Computed values

Calculations on MoWS4 (Pmma) with GFN1-xTB (tight binding) yield a volume of 17 A^3/atom.

Calculations on Al3InP3As (Cm) with GGA-PBEsol yield a volume of 22 A^3/atom.

With GGA-PBEsol, we obtain for defect chalcopyrite cadmium aluminum selenide (I-4) a volume of 25 A^3/atom. Experimentally, CdAl2Se4 (I-4) has a volume of 25.20 Å³/atom (diffraction).

With GFN1-xTB (tight binding), we obtain for GaAl3P3As (Amm2) a volume of 22 A^3/atom.

Calculations on CdCl2-type CdBr2 (R-3m) with PET-MAD-S 1.6+D3(BJ) (machine-learned potential) yield a volume of 29 A^3/atom.

Calculations on In2AsSb (P-4m2) with GGA-PBEsol yield a volume of 31 A^3/atom.

With PBEsol+D3, we obtain for BiSbSeTe2 (R3m) a volume of 30 A^3/atom.

Calculations on Ta2YLaO8 (C2) with GGA-PBE yield a volume of 13 A^3/atom.

Calculations on ZnCdMg2TeSO2 (Pm) with revTPSS (remark: doubtful: this method may have relaxed the cell to another structure than the given one) yield a volume of 18 A^3/atom.

Calculations on orthorhombic YMO (Pnma) with GGA-PBEsol yield a volume of 11 A^3/atom. Experimentally, YMnO3 (P63cm) has a volume of 12.37 Å³/atom (180 K, diffraction).

Calculations on zircon-type BNbO4 with MACE-MPA-0 (machine-learned potential) yield a volume of 9 A^3/atom. When it is measured, the volume is 8.81 Å³/atom (diffraction).

With GFN1-xTB (tight binding), we obtain for AlGa3PAs2Sb (Cm) a volume of 24 A^3/atom.

With GGA-PBEsol, we obtain for PdPtGeSi (Pmn21) a volume of 15 A^3/atom.

With GGA-PBEsol, we obtain for Hf2Te2H3F (Fmmm) a volume of 21 A^3/atom.

With SevenNet-l3i5 (machine-learned potential), we obtain for ZnCdO2 (P3m1) a volume of 15 A^3/atom.

With PET-OMAD-S (machine-learned potential), we obtain for Li5In4 (P-3m1) a volume of 19 A^3/atom.

With PBE+D3, we obtain for ZnMgSi2O6 (R3) a volume of 9 A^3/atom.

Calculations on CuPt-ordered In2PAs (R3m) with PET-MAD-S 1.6 (machine-learned potential) yield a volume of 27 A^3/atom.

Calculations on Ta2NbGe4Si2 (C222) with PET-OMat-S (machine-learned potential) yield a volume of 16 A^3/atom.

With MACE-MPA-0 (machine-learned potential), we obtain for Pb2SnGeSi8 (Cm) a volume of 25 A^3/atom.

Calculations on Ga2Sc3N5 (I4/mmm) with PET-MAD-S 1.6 (machine-learned potential) yield a volume of 11 A^3/atom.

Calculations on LiLaBi2 (P4/nmm) with GGA-PBEsol yield a volume of 27 A^3/atom.

With SevenNet-l3i5 (machine-learned potential), we obtain for Si2Te3S (C2) a volume of 33 A^3/atom.

Calculations on TiSi4C5 (Cm) with LDA yield a volume of 11 A^3/atom.

Calculations on Re3VZr2 (P63/mmc) with GGA-PBE yield a volume of 17 A^3/atom.

With PET-OMat-S (machine-learned potential), we obtain for NiCoIrSi6 (P3m1) a volume of 14 A^3/atom.

Calculations on Cu5Mg3 (C222) with GGA-PBEsol yield a volume of 14 A^3/atom.

Calculations on NiTiGe2 (Pmn21) with GGA-PBEsol yield a volume of 14 A^3/atom.

Calculations on GaInS3 (R3c) with GGA-PBEsol yield a volume of 20 A^3/atom.

Calculations on GeS2 (germanium(IV) sulfide) (P42/nmc) with PBE+D3(BJ) yield a volume of 22 A^3/atom. Experiment gives GeS2 (I-42d) a volume of 22.88 Å³/atom (diffraction).

Calculations on ZnGaAlO4 (Imma) with r²SCAN+D4 yield a volume of 10 A^3/atom.

With rVV10, we obtain for MoTe4Br (P-1) a volume of 31 A^3/atom.